LuBa2Cu3O6 in P4/mmm, No. 123 ((001)-plane biaxial strain: -2.4%) was studied in PET-MAD-S 1.6 (machine-learned potential), where its volume equals 14.2 Å³ per atom. As measured, unstrained LuBa2Cu3O6 (P4/mmm) has a volume of 14.55 Å³/atom (diffraction).
InGa2As3 in P63mc, No. 186 was studied in DFT-r2SCAN, where its density equals 5.382 g/cm³, its mean distance to the nearest neighbour equals 2.486 Å, its lattice constant a equals 4.096 Å, its lattice constant c equals 20.34 Å and its mean distance from the As site to its 4 nearest neighbours equals 2.522 Å.
CrAlO2Cl2 in Pmm2, No. 25 (uniaxially strained by +3% along [010]) was studied in LDA+U, where its magnetic moment equals 0.50 μB per atom.
scandium nitride (ScN) in Fm-3m, No. 225 (uniaxially strained by +1% along [111]) was studied in DFT (LDA), where its density of states within about 0.2 eV of the Fermi level equals 0.034 states/eV per atom, its energy relative to the unstrained cell equals 1.309 meV/atom and its uniaxial stress, positive in tension equals 4.158 GPa.